DFT results

r2SCAN+D3(BJ)+SOC predicts that HgNZr2 (space group Cmcm) (using the Zr2ZnN cell parameters) has a calculated energy band gap of 0.0 eV.
DFT-r2SCAN gives Cd2Zn3S3Se2 (space group R3m) a volume per atom of 23 Å³/atom.
HISS predicts that AlCuIrNi (space group F-43m) has a bulk modulus K of 219 GPa.
MACE-MPA-0 (machine-learned potential) predicts that CuGe2Ni2Pd (space group P4mm) has a lowest zone-centre optic mode frequency (negative when imaginary) of 58.00 cm⁻¹.
DFT-PBEsol gives Al3Ga3Mo2Ni4 (space group I4/mmm) a volume per atom of 13 Å³/atom.
DFT-r2SCAN predicts that KNa2SSbSe3 (space group Cm) has an ε(0) of 11.
DFT-r2SCAN gives Li4OBr2 (space group I4/mmm) (+2.25% uniaxial strain along [110], other dimensions held) an elastic strain energy of 1.784 meV per atom and an applied uniaxial stress (σ > 0 for tension) of 1.647 GPa.
DFT-r2SCAN predicts that CZTS (space group I-42m) (uniaxially strained by -1.5% along [100]) (remark: without LO-TO splitting) has an ω_max(Γ) of 351 cm⁻¹. In the lab, unstrained Cu2ZnSnS4 (I-4) shows a highest zone-centre phonon of 352 cm⁻¹ (single crystal, polarised Raman scattering).
DFT-PBEsol predicts that Al4CuIr2Ru (space group P4mm) has a lowest zone-centre optic mode frequency (negative when imaginary) of 83.83 cm⁻¹, a basal-plane resistivity due to electron-phonon scattering at room temperature of 8.359 μΩ-cm, a phonon-induced electrical resistivity in the c direction at room temperature of 10.55 μΩ-cm, a λep of 0.181 and an electron mean free path (EMFP) at room temperature of 23.00 nm.
rev-vdW-DF2 predicts that FLuSe (space group P-6m2) has a volume per atom of 17 Å³/atom.
PBEsol+DMFT gives rhodium (space group P63/mmc) a largest screened d-shell local moment in the paramagnetic phase of 0.150 μ_B, a largest instantaneous d-shell moment m_inst of 1.330 μ_B and an effective mass enhancement of 1.235.
MS-B86bl predicts that NbFePt2 (space group P4/mmm) has a calculated energy band gap of 0.0 eV.
DFT-r2SCAN gives Rb2Na2STe (space group P4mm) a volume per atom of 33 Å³/atom.
PBEsol0+SOC gives BiCsSTe (space group R3m) a calculated smallest valence-to-conduction band gap at the same k-point of 1.722 eV, a G_VRH of 14.67 GPa, a Young's modulus E in the Hill approximation of 38.41 GPa, an elastic stiffness coefficient c11 of 50.66 GPa, an elastic stiffness coefficient c12 of 25.24 GPa and an elastic stiffness coefficient c13 of 22.82 GPa.
PET-OMat-S (machine-learned potential) gives Ge3STe2 (space group Cm) a G_VRH of 16.94 GPa, a Young's modulus E in the Hill approximation of 42.46 GPa, a Voigt-Reuss-Hill Poisson ratio ν_VRH of 0.254, a speed of sound (longitudinal, polycrystalline) of 3.100 km/s, an isotropic aggregate VS of 1.781 km/s and a Debye temperature ΘD from the average sound velocity of 198.3 K.
r2SCAN+rVV10 predicts that Ag2GeS4Sr (space group I222) (remark: doubtful: it includes the strain energy of another functional's geometry) has an E_form of -0.9 eV per atom.